Compound	Symmetry	System	Functional	Theoretical E_gap [eV]	measured
W4Te7S	Cm	-	rev-vdW-DF2	0.65	-
Ga3AlN4	P-43m	(001)-plane biaxial strain: +2%	PBE0@PBE	4.05	Al0.25Ga0.75N (alloy): optical gap = 4.2 eV (film, nanostructure, 10 K, approximate absorption edge, waveguide layer in GaN quantum dot heterostructure, photoluminescence excitation)
Ti3Co3GeSi2	P-62m	at a pressure of 3 GPa	PBE	0.00	-
NbWCr2N2	P4/nmm	-1.5% biaxial strain in the (100) plane	PBEsol	0.00	-
TaW2MoSe8	Pmm2	-	GFN1-xTB (tight binding)	0.00	-
zhangpeishanite (BaFCl)	-	(001)-plane biaxial strain: +1.6%	WC	5.40	-
Ge2Sc2Te5	P-3m1	-	HSE06	1.11	-
TiGa3O6	R3	lattice fixed to that of TiIn3O6	PW91	0.00	-
CoNiAl2	P2_1	at a pressure of 3 GPa	r2SCAN+rVV10	0.00	-
Pb3S2Se	P-3m1	-3% biaxial strain in the (0001) plane, other dimensions held	HSE06	0.20	-
orthorhombic SiSe2	-	(001)-plane biaxial strain: +1.5%	rev-vdW-DF2	1.50	unstrained SiSe2 (phase not stated): band gap = 2.4 eV
Sn3PbS2Se2	-	two-dimensional (2D) nanosheet, in-plane strain: -0.75%, biaxial	optB88-vdW	1.19	-
W2TiIrO8	Cmm2	-	AM05	0.00	-
LaFe3Si2	P6/mmm	+1.2% biaxial strain in the (0001) plane	rSCAN	0.00	-
FeNi	P-6m2	-	PBE	0.00	-
PdPtGe	Amm2	under +1.8% shear between [010] and [001]	PBEsol	0.00	-
K2ZrMoS6	P4/mmm	at 6 GPa	PBE	0.00	-
YAl3O6	R3	on the lattice of InAl3O6	HSE06@PBE	7.19	-
CaH2	P4_2/mnm	-	PBE	2.90	-
AlBP2	Pmm2	-	HSE06@PBE	0.97	-
ZrSi4GeN8	I-4	-	GFN1-xTB (tight binding)	2.09	-
CuScSe2	I-42d	-	PBE+D2	1.11	-
PbSi5C6	P3m1	(10-10)-plane biaxial strain: +0.8%	PBE0@PBE	1.60	-
AgLiTa2O6	Cmmm	lattice fixed to that of NaLiTa2O6	r2SCAN	1.87	-
BaSi6N8	Imm2	-	PBEsol+D3(BJ)	3.08	-
TaNb3As2P2	Cm	+2.25% (010) biaxial strain, out-of-plane dimension fixed	PBE	0.00	-
Ti2Mo2CN3	P3m1	-0.5% uniaxial strain along [0001]	PBE	0.00	-
MoReS4	Pmma	-1.5% uniaxial strain parallel to [010]	PBE+D3(BJ)	0.00	-
wurtzite AlAs	-	-	PBEsol	1.65	AlAs (zincblende, F-43m): band gap = 2.15 eV (298 K)
Mo2Se3Te	P3m1	-	HSE06	1.00	Mo2Se3Te (alloy, P63/mmc): optical gap = 1.42 eV (1 layer, photoluminescence peak)
Nb2W3C2N3	P-6m2	-	r2SCAN	0.00	-
W2S3Se	P-6m2	P-6m2 atomic arrangement with 20% mixed pairs	PBE0@PBE	1.63	-